Calculated properties

At the DFT (PBEsol) level, Nb2Si3C5 (space group R3m) shows a V/N of 11.7 Å3/atom.

At the r2SCAN meta-GGA level, ThSi (space group P63/mmc) (+3% uniaxial strain along [0001]) shows a V/N of 34.6 Å3/atom. Experiment gives unstrained ThSi (Pnma) a volume of 24.08 Å³/atom (diffraction).